Calculations on As₂CrV [P3̄m1] with GGA-PBEsol yield a formation energy of -0.31 eV/atom.

Calculations on MoN₃TaW [R3] ((0001) biaxial strain, ε = -1.5%) with optB88-vdW yield a density of states within about 0.2 eV of the Fermi level of 0.494 states/eV per atom, an energy relative to the unstrained cell of 10.29 meV/atom and a mean in-plane stress, positive in tension of -10.72 GPa.

Calculations on Mn2NAs [P-6m2] with SevenNet-l3i5 (machine-learned potential) yield a formation energy of -0.16 eV/atom.

With r²SCAN, we obtain for Cu₃MgPdV₃ [P4mm] ((001) biaxial strain, ε = +2.4%) (remark: doubtful: the average over energy may be far from the value at the Fermi level itself, and can even change the other way) a density of states within about 0.2 eV of the Fermi level of 0.544 states/eV per atom.

Calculations on AlCoN₂Ti₄ [P6̄m2] with r²SCAN yield a volume of 12.3 Å³/atom.

With GGA-PBE, we obtain for B1 InN (remark: without LO-TO splitting) a highest zone-center phonon frequency of 242 cm-1. In the lab, InN (F-43m) shows a highest zone-centre phonon of 457 cm⁻¹ (film, Raman scattering).

With GGA-PBEsol, we obtain for MgZnAsF [P3m1] a hole mass (harmonic mean over directions) of 0.688 m_e.

With GGA-PBE, we obtain for Ni₂O₄Zn [Fd3̄m] (+3.6% biaxial strain parallel to (111), zero out-of-plane strain) (remark: doubtful) an energy relative to the unstrained cell of 29.11 meV/atom.

With HSE06@PBE, we obtain for AlGa₂InP₄ [Cm] (under 1.5 GPa) a calculated band gap of 2.18 eV.

With r²SCAN, we obtain for Ge₃Ir₂Ni₂Si [Pm] (remark: doubtful: it includes the strain energy of another functional's geometry) a formation energy of -0.40 eV/atom.

With PBE+U, we obtain for Eu₂In₁₆Pd₂Pt₅ [Cmmm] a volume of 23.0 Å³/atom.

Calculations on Al₅Co₂ [P6₃/mmc] ((0001) biaxial strain, ε = +3%) with r²SCAN yield a strain normal to the (0001) plane of -1.363 %.

Calculations on AlInN₂ [Cm] (+2.4% [010] uniaxial strain) with r²SCAN yield a longest distance from Al to its first shell of neighbours of 2.010 Å and a mean transverse strain of -0.654 %.

Calculations on AlGaO₃ [R3̄] ((0001) biaxial strain, ε = +1.5%) with MACE-MPA-0 (machine-learned potential) yield a volume of 9.5 Å³/atom.

With MACE-MPA-0 (machine-learned potential), we obtain for B₅NP₄ [R3m] a formation energy of -0.29 eV/atom.

Calculations on MoSeTe [Pm] with rev-vdW-DF2 yield a calculated band gap of 0.72 eV.

With EAM (force field), we obtain for MoW₃ [P2/m] (-2.4% biaxial strain parallel to (100), zero out-of-plane strain) an energy relative to the unstrained cell of 42.12 meV/atom and a mean in-plane stress, positive in tension of -18.74 GPa.

With rSCAN, we obtain for Sr2GaSbO6 [Fm-3m] (+2% biaxial strain in the (110) plane) (remark: doubtful) a hole mass (harmonic mean over directions) of 1.012 m_e.

Calculations on GaInS₂ [P3̄m1] with PET-OMAD-S+D3(BJ) (machine-learned potential) yield an elastic constant C44 of 12.24 GPa and a Poisson's ratio (Hill average) of 0.278.

With GGA-PBEsol, we obtain for Cd₆S₅Se [Cm] a volume of 25.4 Å³/atom.

With GGA-PBE, we obtain for As₂O₆Pb [P3̄1m] a volume of 13.3 Å³/atom.

With SCAN, we obtain for AlF3 [Pm-3m] (+3% uniaxial strain along [001]) a calculated band gap of 8.38 eV. As measured, unstrained AlF3 (R-3c) has a band gap of 11.0 eV (approximate value).

Calculations on Br₃Cs₂I₃Sn [R3m] ((112̄0) biaxial strain, ε = -2%) with r²SCAN yield a volume of 41.0 Å³/atom.

With GGA-PBE, we obtain for GaMnPt₂ [Fm3̄m] (keeping the Ni₂MnGa lattice) a density of states within about 0.2 eV of the Fermi level of 0.548 states/eV per atom, a mean Fermi velocity of 5.132 10⁵ m/s, a spin polarisation near the Fermi level of -30.62 % and a largest spin moment on one atom of 3.399 μB.

With GGA-PBEsol, we obtain for Al₄BiP₂Sb [Pmm2] (-2.4% [010] uniaxial strain) a lowest optical phonon at the zone centre (negative if imaginary) of 40.20 cm⁻¹.

With GGA-PBE, we obtain for LiInTe2 [R3m] a volume of 33.8 Å³/atom.

With MACE-MPA-0 (machine-learned potential), we obtain for calcite-type BO₃V [R3̄c] ((0001) biaxial strain, ε = -0.5%) a volume of 9.3 Å³/atom. In the lab, unstrained BO3V (R-3c) shows a volume of 8.64 Å³/atom (diffraction).

With MACE-MPA-0 (machine-learned potential), we obtain for AlN₃ScY [P3m1] a lowest optical phonon at the zone centre (negative if imaginary) of 79.12 cm⁻¹.

With MACE-MPA-0 (machine-learned potential), we obtain for C₆HfMo₃W₂ [P3m1] a bulk modulus of 367 GPa.

With GGA-PBE, we obtain for MgO₆SnZn₃ [R3m] (+1% [11̄00] uniaxial strain) a volume of 12.3 Å³/atom.

Calculations on AsBaMnP [I4/mmm] ((110) biaxial strain, ε = +0.8%) with PET-OMat-S (machine-learned potential) yield a volume of 22.4 Å³/atom.

Calculations on a sheet of MoS₆TiW (in-plane uniaxial ε = +1%, ⊥ shortest lattice translation) with GFN1-xTB (tight binding) yield an energy relative to the unstrained cell of 0.814 meV/atom and a uniaxial stress, positive in tension of 0.646 N/m.